First-principles data

When a (111) slab of Cs2AgBiCl6 double perovskite [Fm-3m] (alternative termination) is calculated with vdW-DF3-opt2 (remark: may be polar), the surface energy is 0.4 J/m².
When H12 Mg4 Na1 Rb3 [Im-3m] is calculated with r2SCAN, the formation energy is -0.3 eV per atom.
We ran r2SCAN on the (110) surface of B2 NiAl [Pm-3m] and found that its barrier to splitting gaseous H2 in r2SCAN is 0.22 eV, its transition-state energy for splitting H2 in r2SCAN is 0.21 eV and its energy of H2's fragments side by side in r2SCAN is -0.63 eV.
When Ca1 N2 Zn2 [P-3m1] is calculated with HSE06, the calculated least direct gap is 1.89 eV. When Ca1 N2 Zn2 (P-3m1) is measured, the band gap is 1.9 eV (crystalline Ca1 N2 Zn2, powder, 300 K, optical absorption).
When the (101) surface of AcRhSi3 [I4mm] is calculated with r2SCAN, the surface energy is 1.4 J/m².
When Ba1 N8 Na2 V4 [I4/mmm] is calculated with r2SCAN, the formation energy is -1.0 eV per atom.
We ran r2SCAN on Ba1 Ga1 H1 Si1 [P3m1] and found that its calculated least direct gap is 1.27 eV.
When Li2 Mg1 O4 Zr1 [P2/c] is calculated with r²SCAN+rVV10, the net magnetic moment is 0.0 μB per atom.
We ran VASP (PBEsol) on GaSb, doped with 10^17.6 cm⁻³ Si, grown at 625 °C with anion share 0.5 and 10^−2 bar of hydrogen, annealed at 450 °C and found that its log10 of the holes per cm³ is 19.43, its acceptor level is 0.0101 eV, its log10 of the compensating charge per cm³ is 14.35 and its supersaturation is -0.631 eV.
We ran r²SCAN+rVV10 on Sb1 Y1 Zr1 [I4/mmm] and found that its formation energy is -1.0 eV per atom.
When H6 Li2 Na1 Y1 [Fm-3m] is calculated with PBE, the volume is 9 Å³ per atom.
We ran our DFT code (r²SCAN) on CdTe:Ag ([Ag] = 10^20.7 cm⁻³, growth temperature 1000 °C, anion share 1) and found that its log10 of the holes per cm³ is 20.39, its log10 of the solubility per cm³ is 20.85 and its supersaturation is -0.0301 eV.
When Pb2Sn(PO4)2 [C2/c] is calculated with r²SCAN, averaged at 300 K, the mean hole mass is 2.68 mₑ.
We ran VASP (PBEsol, Makov-Payne) on neighboring Ge–vacancy pair in Y2O3 (4-fold vacancy site, Δμ(O) = −4 eV) and found that its depth of the first electron is 2.09 eV and its optical depth of the first electron is 3.65 eV.
We ran r²SCAN+rVV10 on a (110) slab of Mo1 Rh1 Zr2 [Fm-3m] and found that its surface energy is 2.5 J/m².
We ran r2SCAN on Dy5 In1 Pd2 [I4/mcm] (remark: 4f levels left out) and found that its calculated band gap is 0.0 eV.